compound & space group & system & functional & remark & result & expt. \\
\hline
FeO & Cmcm & - & PBEsol & - & density of states within about 0.4 eV of the Fermi level 0.701 states/eV per atom; highest zone-centre vibration of the computed cell 472.4 cm⁻¹; largest spin moment on one atom 3.195 μB & FeO (Fm-3m): ordered moment 4.03 μB (for Fe, for the composition Fe₀.₉₉O, at 8 K, by neutron diffraction, on a powder) \\
CdZnSSe & P3m1 & (0001)-plane biaxial strain: -2.4%, cell clamped out of plane & Stillinger-Weber (force field) & without LO-TO splitting & top optical phonon 442 cm-1 & - \\
Sr2CuO2Cl & R-3m & - & r2SCAN & - & mean electron mass 0.67 m_e & - \\
V4S5Te3 & P3m1 & - & BEEF-vdW & - & density of states within about 0.4 eV of the Fermi level 0.771 states/eV per atom; spin polarisation near the Fermi level 51.97 %; largest spin moment on one atom 1.192 μB & - \\
HfTiWSn & P4mm & - & HSE06 & - & lowest optical phonon at the zone centre (negative if imaginary) 122.8 cm⁻¹ & - \\
HfW2TiSi4 & Pm & - & MACE-MPA-0 (machine-learned potential) & doubtful: it relaxed to a cell whose proportions differ from the given one's by over 8% & energy of formation -0.37 eV/atom & - \\
CsBe4P3 & P4/mmm & - & PBEsol & - & energy of formation -0.38 eV/atom & - \\
CsNaCdS2 & P3m1 & - & r2SCAN & - & mean electron mass 0.24 m_e & - \\